{"formula": "β-FeB", "sg": "Pnma", "xc": "RPBE", "density of states within about 0.2 eV of the Fermi energy [states/eV per atom]": 0.786, "spin polarisation near the Fermi level [%]": -68.75, "largest on-site spin moment [μB]": 1.269, "lab value": "ordered moment = 1.1 μB (for Fe, 4 K, magnetisation)"}
{"formula": "W7Ta", "sg": "P-4m2", "xc": "rVV10", "remark": "doubtful", "density of states within about 0.2 eV of the Fermi energy [states/eV per atom]": 0.474}
{"formula": "C2WZr", "sg": "P-6m2, #187", "case": "+2.4% uniaxial strain along [1-100]", "xc": "GGA-PBEsol", "density of states within about 0.2 eV of the Fermi energy [states/eV per atom]": 0.640, "average Fermi velocity [10⁵ m/s]": 3.070, "strain energy per atom [meV atom⁻¹]": 8.319, "axial stress under uniaxial loading (tensile positive) [GPa]": 9.876}
{"formula": "Co2Pt2GaGe", "sg": "P-6m2", "xc": "GGA-PBE", "density of states within about 0.2 eV of the Fermi energy [states/eV per atom]": 0.842, "spin polarisation near the Fermi level [%]": -42.76, "largest on-site spin moment [μB]": 1.258}
{"formula": "NiPdSi2", "sg": "P21/m, #11", "case": "+1.5% biaxial strain in the (001) plane", "xc": "PW91", "density of states within about 0.2 eV of the Fermi energy [states/eV per atom]": 0.316, "strain energy per atom [meV atom⁻¹]": 4.219, "direction-averaged in-plane stress σ_ip (positive for tension) [GPa]": 3.287}
{"formula": "Ag3AuIn", "sg": "R3m, #160", "case": "-0.75% biaxial strain in the (0001) plane", "xc": "WC", "remark": "doubtful", "density of states within about 0.2 eV of the Fermi energy [states/eV per atom]": 0.326}
{"formula": "GeHf2Si3Zr2", "sg": "Pm, #6", "xc": "GGA-PBE", "density of states within about 0.2 eV of the Fermi energy [states/eV per atom]": 0.264}
{"formula": "TiAl", "sg": "P4/mmm", "case": "on the lattice of MnAl", "xc": "DFT-LDA", "density of states within about 0.2 eV of the Fermi energy [states/eV per atom]": 0.736, "average Fermi velocity [10⁵ m/s]": 4.293, "Voigt–Reuss–Hill shear modulus [GPa]": 105.9, "Young's modulus (Voigt–Reuss–Hill average) [GPa]": 280.2, "c11 [GPa]": 354.2, "c12 [GPa]": 197.2, "lab value": "unstrained TiAl (γ, P4/mmm): shear modulus = 75.7 GPa (298 K), Young's modulus = 170 GPa (298 K, approximate)"}
{"formula": "Mo2STe7W2", "case": "atomically thin sheet", "xc": "DFT-LDA", "density of states within about 0.2 eV of the Fermi energy [states/eV per atom]": 0.269}
{"formula": "CoHgO4Pb2", "sg": "P4/mmm, #123", "xc": "GGA-PBEsol", "density of states within about 0.2 eV of the Fermi energy [states/eV per atom]": 0.500, "spin polarisation near the Fermi level [%]": -50.66, "largest on-site spin moment [μB]": 1.323}
{"formula": "CrHfN2", "sg": "P-6m2, #187", "xc": "GGA-PBE", "density of states within about 0.2 eV of the Fermi energy [states/eV per atom]": 0.478, "average Fermi velocity [10⁵ m/s]": 2.802, "spin polarisation near the Fermi level [%]": 34.05, "largest on-site spin moment [μB]": 2.027}
{"formula": "AsGaInN", "sg": "R3m, #160", "case": "+2% biaxial strain in the (11-20) plane, other dimensions held", "xc": "DFT-LDA", "density of states within about 0.2 eV of the Fermi energy [states/eV per atom]": 0.319, "direction-averaged in-plane stress σ_ip (positive for tension) [GPa]": 3.579}
{"formula": "FeB4", "sg": "Pnnm", "case": "-1.6% biaxial strain in the (100) plane", "xc": "DFT-LDA", "density of states within about 0.2 eV of the Fermi energy [states/eV per atom]": 0.324, "strain energy per atom [meV atom⁻¹]": 7.352, "direction-averaged in-plane stress σ_ip (positive for tension) [GPa]": -10.73}
{"formula": "HfHg2", "sg": "Fd-3m, #227", "xc": "r²SCAN", "density of states within about 0.2 eV of the Fermi energy [states/eV per atom]": 0.957}
{"formula": "LiDyPCl", "sg": "R3m", "xc": "r2SCAN+D3(BJ)", "density of states within about 0.2 eV of the Fermi energy [states/eV per atom]": 0.813, "average Fermi velocity [10⁵ m/s]": 0.711, "spin polarisation near the Fermi level [%]": -96.27, "largest on-site spin moment [μB]": 4.773}
{"formula": "C4Hf2WZr", "sg": "C2/m, #12", "case": "-1% biaxial strain in the (100) plane", "xc": "GGA-PBE", "density of states within about 0.2 eV of the Fermi energy [states/eV per atom]": 0.290, "strain energy per atom [meV atom⁻¹]": 4.154, "direction-averaged in-plane stress σ_ip (positive for tension) [GPa]": -5.766}